According to MS2, the (010) surface of PbS2 in Pnnm (10.5 Å film) (remark: doubtful: it includes the strain energy of another functional's geometry) has a surface energy σ of 0.20 J m⁻². At the DFT (r2SCAN) level, In4AsP3S8Se8 in C2 shows a mean separation ⟨d⟩ between phosphorus and its 4 closest neighbors of 2.128 Å and a mean separation ⟨d⟩ between arsenic and its 4 closest neighbors of 2.253 Å. At the PET-OMat-S (machine-learned potential) level, the (110) surface plane of zircon-type ytterbium orthovanadate (7.4 Å film) shows a surface energy σ of 0.77 J m⁻². At the DFT-PBEsol level, CaY2Te3 in P-3m1 shows a density of states N(E) averaged over approximately E_F ± 0.4 eV of 0.394 states/eV per atom. At the PET-MAD-S 1.6 (machine-learned potential) level, Ti6AuGa5 in Immm shows a compression modulus of 118 GPa. According to DFT-PBEsol, the (100) surface plane of chromium phosphide in I41md (9.0 Å film) (remark: doubtful) has a magnetization M of 0.10 μB/atom. Experiment gives Fe3Si (Fm-3m) an ordered moment of 1.2 μB (for Fe). According to HISS, gupeiite (triiron silicide) has a density of states N(E) averaged over approximately E_F ± 0.4 eV of 0.553 states/eV per atom, a spin polarisation near the Fermi level of -63.64 % and a largest atomic spin magnetic moment of 3.056 μB. At the vdW-DF-cx level, the (110) surface plane of La5As4S in I4/mmm (12.1 Å film) shows a density of states N(E) averaged over approximately E_F ± 0.2 eV of 0.242 states/eV per atom. At the DFT (r2SCAN) level, Ga3AlP2Sb2 in Cmm2 shows a lattice parameter a of 8.186 Å, a b-axis lattice constant of 8.191 Å and a c of 5.821 Å. According to hybrid DFT (HSE06), a palladium substitutional on copper (Pd_Cu) in stannite Cu2HgSnTe4 (1 in 8) has a calculated E_LUMO − E_HOMO of 0.000 eV. According to DFT-PBEsol, a gallium substitutional on gold (Ga_Au) in Au3Cu2Zn3 in P-62m (1 in 9) has a density of states N(E) averaged over approximately E_F ± 0.4 eV of 0.277 states/eV per atom. At the r2SCAN+SOC level, the (001) surface plane of Zr2Zn3 in Cmcm (4.2 Å film) (remark: doubtful: it includes the strain energy of another functional's geometry) shows a surface energy σ of 1.60 J m⁻². At the DFT (r2SCAN) level, a silicon substitutional on arsenic (Si_As) (next to 1 Al and 3 Ga) in Ga3Al3P2As4 in Pmm2 (12.5% Si) shows a lattice parameter a of 3.944 Å, a b-axis lattice constant of 11.85 Å, a c of 5.641 Å, a ⟨d_NN⟩ (dopant site, 4-fold coordination) of 2.408 Å and a relative change in mean atomic volume of -0.037 %. According to DFT-PBEsol, LaRhGe in I41md has a density of states N(E) averaged over approximately E_F ± 0.2 eV of 0.625 states/eV per atom. Measurements on LiN3 (C2/m) find a formation enthalpy of 10.8 kJ/mol, or 0.028 eV/atom (298 K). At the MACE-MPA-0 (machine-learned potential) level, lithium azide in R-3m shows a ΔE_f of -0.23 eV atom⁻¹. According to DFT (r2SCAN), a neutral vacancy on the magnesium sublattice (V_Mg) (3-fold site) in Mg2Zn3S4Te in Cm (30-atom cell) has an average outward displacement of the defect's nearest neighbors of -0.114 Å and a largest displacement magnitude among host-lattice atoms of 0.301 Å. At the hybrid DFT (HSE06) level, a neutral O interstitial in Rb2Zn2OS2 in C2/m (28-atom cell) shows a calculated largest E_g near the Fermi energy of 3.214 eV and a calculated E_LUMO − E_HOMO of 3.214 eV. According to MACE-MPA-0 (machine-learned potential), FeCu2Al4 in I4/mmm has a VRH shear modulus G of 65.48 GPa, an aggregate Young's modulus Y (VRH) of 167.2 GPa, a stiffness matrix element C11 of 219.1 GPa, a stiffness matrix element C12 of 53.53 GPa, a stiffness matrix element C13 of 92.26 GPa and a stiffness matrix element C33 of 210.7 GPa. According to r2SCAN+SOC, the (101) surface plane of Tl2SeI4 in I4/mmm (5.9 Å film) (remark: doubtful: it includes the strain energy of another functional's geometry) has a surface energy σ of 0.06 J m⁻². At the HISS level, TeSe2 in R-3m shows a calculated bandgap of 0.66 eV. At the DFT-PBEsol level, In6TeSe2S12 in I4/m shows a m_e* of 0.27 m0. In the lab, IrSi (Pnma) shows a volume of 13.99 Å³/atom (diffraction). At the SevenNet-l3i5 (machine-learned potential) level, iridium monosilicide in P21/c shows a volume of 13.9 Å3/atom. According to DFT-PBEsol, a germanium substitutional on gallium (Ge_Ga) (site 1 of 4) in In4Ga4PSb7 in Pm (1 in 8) has a calculated E_LUMO − E_HOMO of 0.000 eV. At the HISS level, MAX-phase niobium gallium carbide shows a density of states N(E) averaged over approximately E_F ± 0.4 eV of 0.297 states/eV per atom.